DFT results

Sb4AlNAs4 (space group I-4, #82); MACE-MPA-0 (machine-learned potential) (remark: doubtful: it relaxed to a cell whose proportions differ from the given one's by over 8%); cell volume per atom 27.2 Å³/atom
Cs3RbLi2P2 (space group Pm, #6), +1.5% [100] uniaxial strain; r2SCAN; cell volume per atom 34.7 Å³/atom
CaC2-type YC2, +2% [110] uniaxial strain; CHGNet 0.3.0 (machine-learned potential); cell volume per atom 14.3 Å³/atom; vs observed: unstrained YC2 (I4/mmm): volume 13.95 Å³/atom (diffraction)
BaCu2GeSe4 (space group I222, #23), biaxially strained by +1.5% in the (001) plane; r2SCAN+rVV10; cell volume per atom 25.8 Å³/atom
In2S3 (space group Fddd); r2SCAN; cell volume per atom 23.1 Å³/atom; vs observed: In2S3 (R-3c): volume 21.83 Å³/atom (diffraction)
Sc2AsTe (space group P63/mmc, #194); r2SCAN; cell volume per atom 22.8 Å³/atom
GeSe (space group R-3m, #166); LDA; cell volume per atom 21.9 Å³/atom; vs observed: GeSe (Pnma): volume 22.91 Å³/atom (diffraction)
HfSi3C4 (space group Amm2, #38); GFN1-xTB (tight binding); cell volume per atom 12.5 Å³/atom